Calculated properties

Task: estimate the r²SCAN result for PbTi(BO3)2 (R-3).
Answer: average volume per atom 11 Å³ per atom

Q: What does vdW-DF3-opt2 give for tetragonal LaBiOS2?
A: The average volume per atom is 23 Å³ per atom.

Task: estimate the HSE06 result for Ba2InO3F (P4/nmm).
Answer: average volume per atom 17 Å³ per atom

Task: estimate the HSE06 result for BaHf(BO3)2 (R-3).
Answer: average volume per atom 13 Å³ per atom
In experiments on BaHf(BO3)2 (R3c), the volume is 13.00 Å³/atom (295 K, diffraction).

Q: What does r²SCAN give for ScAlF6 (Fm-3m)?
A: The average volume per atom is 14 Å³ per atom.

Q: What does r2SCAN+rVV10 give for DyBiTe (P4/nmm)?
A: The average volume per atom is 29 Å³ per atom.

Q: What does r2SCAN+rVV10 give for KLuO2 (R-3m)?
A: The average volume per atom is 15 Å³ per atom.

Q: What does r²SCAN give for CeAgSn (P6_3mc)?
A: The average volume per atom is 26 Å³ per atom.

Task: estimate the rev-vdW-DF2 result for arsenic selenide (As2Se3) (R-3m).
Answer: average volume per atom 23 Å³ per atom
Experimentally, As2Se3 (P21/c) has a volume of 25.93 Å³/atom (diffraction).

Task: estimate the HSE06 result for SrYCuTe3 (Cmcm).
Answer: average volume per atom 30 Å³ per atom

Q: What does r²SCAN give for Al9As8N (P1)?
A: The average volume per atom is 21 Å³ per atom.

Q: What does r2SCAN+rVV10 give for MgZnSe2 (Pmn2_1)?
A: The average volume per atom is 24 Å³ per atom.